At the AM05 level, Ag3TaSe4 (P-43m) shows an atomic volume of 29.0 Å^3/atom.
According to HSE06, Ag₂ZnGeS₃Se (Cm) (remark: without LO-TO splitting) has a highest Γ-point phonon frequency of 375 cm^-1.
At the OFR2 level, PtPdGeSi (Pmn2₁) shows a ΔEf of -0.54 eV atom⁻¹.
Experimentally, ZrGeO4 (I41/a) has a highest zone-centre phonon of 802 cm⁻¹ (powder, Raman spectroscopy). At the PBEsol level, scheelite-type ZrGeO₄ (remark: without LO-TO splitting) shows a highest Γ-point phonon frequency of 766 cm^-1.
According to r²SCAN, NiPtSb2 (P-3m1) has an atomic volume of 19.0 Å^3/atom.
At the r²SCAN level, Ta₂WReP₄ (P6̄m2) shows a ΔEf of -0.63 eV atom⁻¹.
According to r²SCAN, PdNiBi (P6̄2m) has a lowest Γ-point phonon frequency excluding acoustic modes (imaginary reported as negative) of 37.13 cm^-1.
According to PBEsol, BaAu2PbTe4 (I222) (remark: doubtful: it relaxed to a cell whose proportions differ from the given one's by over 8%) has a ΔEf of -0.44 eV atom⁻¹.
According to LDA, Ti₂NbAl₉ (Fmmm) (remark: doubtful: it includes the strain energy of another functional's geometry) has a ΔEf of -0.43 eV atom⁻¹.
According to PBEsol, ordered HgS₀.₂₅Se₀.₅Te₀.₂₅ (P2/m) has an atomic volume of 23.3 Å^3/atom.
At the r²SCAN level, GeSi3C3Sn (Cm) shows a minimum first-shell coordination distance d_min of Ge of 2.252 Å and a longest center-to-vertex distance in the Ge coordination polyhedron of 2.435 Å.
According to PBEsol, Ta₂Ge (I4/mmm) has a ρλ figure of merit for basal-plane transport of 14.40 10⁻¹⁶ Ω m² and a c-axis resistivity–mean free path product of 9.177 10⁻¹⁶ Ω m².
According to PBEsol+D3(BJ), Sb₃GaS₄Te₂ (Cm) (remark: doubtful: it includes the strain energy of another functional's geometry) has a ΔEf of -0.07 eV atom⁻¹.
According to r²SCAN, Al₃P₂N (P4̄m2) has a ΔEf of -0.83 eV atom⁻¹.
According to PBEsol, CaMgLaAg (P4mm) has an atomic volume of 27.5 Å^3/atom.
According to r²SCAN, Ni2S (Cmcm) (on the lattice of Ni2Se) has a computed energy gap of 0.00 eV.
According to PBEsol, WRuCoNi (Pmmm) (+3% biaxial strain in the (001) plane) has an atomic volume of 12.6 Å^3/atom.
Experimentally, HgIn2Se4 (I-4) has a band gap of 1.45 eV. According to HSE06, defect chalcopyrite HgIn₂Se₄ has a computed energy gap of 1.42 eV.
At the r²SCAN level, NbNi₂Zn₃ (P4/mmm) shows a c-axis resistivity–mean free path product of 14.31 10⁻¹⁶ Ω m².
At the PBE0 level, GaAlTe₃ (Cmc2₁) shows a computed energy gap of 2.05 eV.
According to PET-MAD-S 1.6 (machine-learned potential), SrNiBr6 (R-3m) has a C44 of 20.69 GPa, a VRH Poisson's ratio of 0.321, a longitudinal wave speed cL in a polycrystal of 2.477 km/s, a vt (polycrystal) of 1.272 km/s and a θD from elastic constants of 136.9 K.
At the rVV10 level, SiH₃I (Pmn2₁) (under 3 GPa) shows a lowest Γ-point phonon frequency excluding acoustic modes (imaginary reported as negative) of 54.67 cm^-1.
According to WC, LaTaO₄ (I4₁/a) (remark: doubtful: it includes the strain energy of another functional's geometry) has a ΔEf of -3.45 eV atom⁻¹.
According to PBEsol, Ti₆Zn₂As (P6̄2m) (remark: without LO-TO splitting) has a highest Γ-point phonon frequency of 311 cm^-1.